| crystal | space group | case | functional | remark | calculated bandgap energy [eV] | experiment |
|---|---|---|---|---|---|---|
| CaCd2Sb2 | P-3m1 | - | HSE06 | - | 0.73 | - |
| LaGdCoAlO6 | Pm | - | r2SCAN+U | - | 2.29 | - |
| GaO4P | I-4 | - | HSE06 | - | 6.82 | GaO4P (P3121): band gap 7.1 eV |
| Cs6MgSi8 | Pa-3 | - | HSE06 | - | 2.31 | - |
| AgGaSiSe4 | I-4 | - | HSE06 | - | 2.80 | AgGaSiSe4 (orthorhombic): band gap 2.33 eV (300 K) |
| β-BaCu4S3 | - | - | HSE06 | - | 0.88 | - |
| BrLi10N3 | P-6m2 | - | r2SCAN | - | 1.94 | - |
| F3Mg3N | Pm-3m | - | HSE06 | - | 5.33 | - |
| vaterite CCaO3 (C2 model) | - | - | r2SCAN0 | - | 8.16 | - |
| LuO3Rh | Pnma | - | G0W0 with spin-orbit coupling | - | 2.28 | band gap 2.2 eV |
| Ba2O6WZn | R-3m | - | HSE06 | - | 4.51 | - |
| EuO7P2Rb | R3m | - | r2SCAN | - | 0.58 | - |
| Cl2Hg | Cmc2_1 | - | r2SCAN+rVV10 | - | 3.11 | Cl2Hg (Pnma): band gap 4.4 eV |
| HNaO4U | R3m | - | HSE06 | - | 3.88 | - |
| Na3CoCl6 | R-3 | - | r2SCAN+U | - | 1.30 | - |
| BrIrSe | C2/m | - | HSE06 | - | 1.78 | - |
| AlSe | R3m | start: r²SCAN | GW (G0W0 from r2SCAN) | - | 2.41 | - |
| BaHf2SrTe6 | Pmn2_1 | - | HSE06 | - | 0.95 | - |
| Na2Se3Si | C2/m | - | HSE06 | - | 2.41 | - |
| CuPS4Zn | I-4 | - | HSE06 | - | 3.23 | - |
| Ca3SbN | Pm-3m | - | DD-r2SCANH with spin-orbit coupling | - | 1.17 | - |
| O5Ta2 | I4_1/amd | - | HSE06 | - | 3.80 | O5Ta2 (phase not stated): band gap 4.0 eV (approximate) |
| CuNaS | P6_3/mmc | - | HSE06 | - | 1.59 | - |
| Mn2NiPtSb2 | R3m | - | r2SCAN | - | 0.00 | - |
| Al3Ni4Ti2 | R-3m | - | PBE | - | 0.00 | - |
| RbAgBr3 | C2/m | - | r2SCAN+rVV10 | - | 0.00 | - |
| AsKSn | P6_3mc | - | r2SCAN | - | 0.68 | band gap 0.65 eV (powder, diffuse reflectance) |
| BaCuS3Tb | Cmcm | - | HSE06 | 4f levels left out | 2.04 | - |
| CsAgSe | P4/nmm | - | HSEsol | - | 1.56 | - |
| Br3Mg2MnP | P-3m1 | - | r2SCAN+rVV10 | - | 0.86 | - |
| ClIPb | Pnma | - | rev-vdW-DF2 | - | 2.66 | - |
| BaC2N2 | Pnma | - | HSE06 | - | 6.46 | - |